When SrCu4Au8 (I4/mmm) is calculated with DFT-r2SCAN, the average volume per atom is 17.0 Å3/atom.
We ran DFT-r2SCAN on the lanthanum iridium gold silicide La2Ir3AuSi4 (P-4m2) and found that its average volume per atom is 18.1 Å3/atom.
We ran r2SCAN+U on ludwigite-type Ni5SnO10B2 (Pnma) and found that its average volume per atom is 9.7 Å3/atom. As measured, it has a volume of 9.66 Å³/atom (diffraction).
When intermetallic MnPd3Au6 (P-1) is calculated with DFT-r2SCAN, the average volume per atom is 16.5 Å3/atom.